Task: estimate the SG4 result for the (101̄0) facet of FrICl₂ (space group R3̄m, #166) (10.9 Å thin film).
Answer: CBM depth below vacuum 3.38 eV

Task: estimate the SOGGA result for the (11-20) surface of In2Ga3AsSb4 (space group R3m) (4.4 Å film).
Answer: CBM depth below vacuum 3.76 eV

Q: What does DFT-LDA give for a Pb$_{5}$SSe$_{2}$Te$_{2}$(100) slab (space group I4mm) (9.3 Å film)?
A: The CBM depth below vacuum is 4.10 eV.

Task: estimate the r2SCAN meta-GGA result for a ThTlTe$_{2}$Br(010) slab (space group P2$_{1}$/m) (8.9 Å film).
Answer: CBM depth below vacuum 3.66 eV

Q: What does DFT (PBEsol) give for an actinium oxychloride(100) slab (space group P4/nmm) (4.2 Å film)?
A: The CBM depth below vacuum is 2.13 eV.

Q: What does r2SCAN meta-GGA give for a La$_{2}$NiTiO$_{6}$(11$\bar{2}$0) slab (space group R$\bar{3}$) (5.6 Å film) (remark: not the ground state)?
A: The CBM depth below vacuum is 3.28 eV.

Q: What does HSE06 hybrid DFT give for the (11-20) surface of BaSrTe2 (space group R3m) (4.7 Å film)?
A: The CBM depth below vacuum is 2.15 eV.

Q: What does mTASK give for an isolated sheet of Mo$_{2}$SSe$_{2}$Te (space group Cm) (1 layer) (remark: doubtful)?
A: The CBM depth below vacuum is 3.10 eV.

Q: What does DFT (PBEsol) give for a Ba$_{2}$SeTe(010) slab (space group Pmmn) (10.2 Å film)?
A: The CBM depth below vacuum is 2.62 eV.

Task: estimate the DFT (PBEsol) result for a BaCaCdAsBi(100) slab (space group Cmc2$_{1}$) (6.8 Å film).
Answer: CBM depth below vacuum 3.48 eV

Q: What does HSEsol give for the (110) surface of Mg2SeTe (space group P4/mmm) (14.3 Å film)?
A: The CBM depth below vacuum is 3.93 eV.

Q: What does r2SCAN meta-GGA give for a Cs$_{2}$Hg$_{3}$Ge$_{2}$S$_{8}$(001) slab (space group P$\bar{1}$) (8.5 Å film)?
A: The CBM depth below vacuum is 3.56 eV.

Task: estimate the HSE06 hybrid DFT result for a RbSnInCl$_{6}$(11$\bar{2}$0) slab (space group P312) (7.0 Å film).
Answer: CBM depth below vacuum 2.86 eV

Q: What does DFT-LDA give for the (11-20) surface of CdGaAsS (space group R3m) (4.0 Å film)?
A: The CBM depth below vacuum is 3.58 eV.

Q: What does HSEsol give for the (11-20) surface of Ga4AlP5 (space group R3m) (5.8 Å film)?
A: The CBM depth below vacuum is 4.90 eV.

Task: estimate the r2SCAN meta-GGA result for a Ca$_{4}$PBr$_{5}$(010) slab (space group C2/m) (4.2 Å film).
Answer: CBM depth below vacuum 2.65 eV

Q: What does HSE06+D3 give for an isolated sheet of zirconium diselenide (space group R$\bar{3}$m) (3 layers)?
A: The CBM depth below vacuum is 5.13 eV.
Experiment gives ZrSe2 (P-3m1) an electron affinity of 5.02 eV ((001) face, photoemission threshold minus known band gap).

Task: estimate the HISS+SOC result for a chalcopyrite GaAlAs$_{2}$(110) slab (18.0 Å film).
Answer: CBM depth below vacuum 4.00 eV

Task: estimate the r2SCAN meta-GGA result for an isolated sheet of Hf$_{2}$TiSnS$_{8}$ (space group C2/m) (2 layers).
Answer: CBM depth below vacuum 5.80 eV

Q: What does DFT (PBEsol) give for a K$_{2}$SnBr$_{4}$(100) slab (space group C2/m) (18.6 Å film)?
A: The CBM depth below vacuum is 2.62 eV.

Task: estimate the HSE06 hybrid DFT result for an YAgS$_{2}$(11$\bar{2}$0) slab (space group P3m1) (8.0 Å film).
Answer: CBM depth below vacuum 2.46 eV

Q: What does r2SCAN meta-GGA give for a Rb$_{2}$ReBr$_{6}$(110) slab (space group Fm$\bar{3}$m) (11.1 Å film) (remark: not the ground state)?
A: The CBM depth below vacuum is 4.50 eV.

Task: estimate the r2SCAN meta-GGA result for As substituting for Se (site 1 of 2) in a sheet of In2SSe2 (1 in 8) (remark: doubtful).
Answer: CBM depth below vacuum 5.14 eV

Task: estimate the DFT (PBEsol) result for a Sc$_{4}$GeTe$_{4}$(110) slab (space group C2/m) (7.6 Å film).
Answer: CBM depth below vacuum 4.17 eV

Q: What does r2SCAN meta-GGA give for the (001) surface of Cu2HfS2Se (space group C2/m) (13.3 Å film)?
A: The CBM depth below vacuum is 3.81 eV.

Q: What does HSE06 hybrid DFT give for the (11-20) surface of Pd2TeSe6 (space group P-31m) (13.4 Å film)?
A: The CBM depth below vacuum is 4.81 eV.

Q: What does r2SCAN meta-GGA give for the (100) surface of BeGeN2 (space group Pna21) (12.9 Å film) (remark: doubtful: the cell isn't fully relaxed)?
A: The CBM depth below vacuum is 3.96 eV.

Q: What does HSE06+D3 give for a sheet of ZrSnS4 (space group C2/c) (2 layers)?
A: The CBM depth below vacuum is 5.55 eV.

Task: estimate the r2SCAN+D4 result for a Cd$_{5}$S$_{3}$Se$_{2}$(010) slab (space group Imm2) (10.5 Å film).
Answer: CBM depth below vacuum 4.24 eV

Q: What does r2SCAN meta-GGA give for an In$_{2}$Al$_{3}$P$_{3}$Sb$_{2}$(11$\bar{2}$0) slab (space group R3m) (4.2 Å film)?
A: The CBM depth below vacuum is 3.65 eV.

Task: estimate the rev-vdW-DF2 result for a Rb$_{2}$ZrCl$_{4}$Br$_{2}$(010) slab (space group C2/m) (14.5 Å film).
Answer: CBM depth below vacuum 3.84 eV

Task: estimate the DFT (PBEsol) result for O incorporated on the Br sublattice (O$_{\mathrm{Br}}$) in a sheet of RhTeBr (1 in 12).
Answer: CBM depth below vacuum 4.84 eV